First-principles data

- La4S2TeSeH4 [C2/m]: DFT-PBEsol formation energy -1.5 eV per atom
- tetragonal Ta3HfV2C6 [No. 99]: DFT-r2SCAN formation energy -0.7 eV per atom
- orthorhombic MgCd2Se2Te [No. 44]: DFT-PBEsol formation energy -0.7 eV per atom
- Au4Al3 [I4/mmm]: TM formation energy -0.3 eV per atom
- monoclinic SnGe3Se2STe [No. 6]: DFT (LDA) (remark: doubtful: it includes the strain energy of another functional's geometry) formation energy -0.2 eV per atom
- trigonal Ga2Al2PSb3 [No. 156]: DFT-r2SCAN formation energy -0.3 eV per atom
- cubic WIr3 [No. 221]: DFT-HSE06 formation energy -0.3 eV per atom
- orthorhombic Rb2TaNbO6 [No. 44]: SOGGA (remark: doubtful: it includes the strain energy of another functional's geometry) formation energy -2.6 eV per atom
- tetragonal La2Co2O3S2 [No. 139]: DFT-r2SCAN (remark: not the ground state) formation energy -2.2 eV per atom
- trigonal Ca2SCl2 [No. 164]: RPA@r²SCAN formation energy -2.6 eV per atom
- antiperovskite Sc3InN: MACE-MPA-0 (machine-learned potential) formation energy -1.1 eV per atom
- Pb2TiNbO6 [P4/mmm]: DFT-r2SCAN formation energy -2.4 eV per atom
- trigonal Cd2HgS2Te [No. 156]: DFT-PBEsol formation energy -0.4 eV per atom
- YMgAl [P-62m]: OFR2 formation energy -0.2 eV per atom
- BaAl2Te2Se2 [Pnc2]: DFT-r2SCAN formation energy -1.3 eV per atom
- antiperovskite Mn3PtN [Pm-3m]: DFT-HSE06 (remark: not the ground state) formation energy -0.5 eV per atom
- HfTa2V3C6 [P4mm]: DFT-PBEsol formation energy -0.6 eV per atom
- RbBaBO3 [C2/m]: DFT-PBEsol formation energy -2.5 eV per atom
- cubic Pt7Al [No. 225]: DFT-r2SCAN formation energy -0.4 eV per atom
- Ga2Al2P3Sb [R3m]: DFT-PBEsol formation energy -0.3 eV per atom
- rhombohedral Sn2ScSbS5 [No. 160]: DFT-HSE06 (remark: doubtful: it includes the strain energy of another functional's geometry) formation energy -0.8 eV per atom
- orthorhombic Ag3Sb [No. 59]: r²SCAN+D4 formation energy 0.0 eV per atom; vs experiment: formation enthalpy 1.13 kJ/mol (powder, EMF of galvanic cells)
- hexagonal FrGaTe2 [No. 194]: DFT-PBEsol formation energy -0.4 eV per atom
- monoclinic ordered Sn0.375Si0.375Ge0.25 [No. 8]: DFT (LDA) formation energy 0.1 eV per atom
- ilmenite-type CuVO3 [No. 148]: DFT (LDA) formation energy -2.0 eV per atom
- trigonal BaSrAl3GaO8 [No. 143]: PBEsol+D3 (remark: doubtful: it includes the strain energy of another functional's geometry) formation energy -3.0 eV per atom
- cubic Sr2TiRuO6 [No. 225]: MACE-MPA-0 (machine-learned potential) formation energy -2.6 eV per atom
- tetragonal SiSe2 [No. 122]: SCAN (remark: doubtful: it includes the strain energy of another functional's geometry) formation energy -0.5 eV per atom; vs experiment: SiSe2 (phase not stated): formation enthalpy -177.6 kJ/mol (single crystal, 298.15 K, fluorine combustion calorimetry)
- cubic Y2AgSn [No. 225]: DFT-PBEsol formation energy -0.6 eV per atom
- rhombohedral RbCu4P3 [No. 166]: DFT (LDA) formation energy 0.0 eV per atom
- tetragonal Ta2CuAl [No. 139]: BLYP formation energy -0.1 eV per atom
- orthorhombic Mg2La3In [No. 65]: PET-OMat-S (machine-learned potential) formation energy -0.3 eV per atom